Formula  Space group  Theory  Result  experiment
tetragonal SrBi2Nb2O9  -  HSE06  calculated minimum vertical gap between the valence and conduction bands 3.46 eV  SrBi2Nb2O9 (Cmc21): band gap 3.43 eV (powder, UV-visible absorption edge)
tetradymite-type Hf2PTe2  -  r2SCAN  enthalpy of formation -1.2 eV per atom  -
MAB phase Mn2AlB2  Cmmm  r2SCAN  minimum plasma frequency over all directions 3.48 eV; ω_p (maximum over directions) 3.95 eV; a-axis plasma frequency 3.95 eV; ħω_p,b 3.76 eV; c-axis plasma energy ħω_p 3.48 eV; √⟨v_F²⟩ 3.78 10⁵ m/s  -
BaCu3As2  C2/m  r2SCAN  calculated energy band gap 0.0 eV  -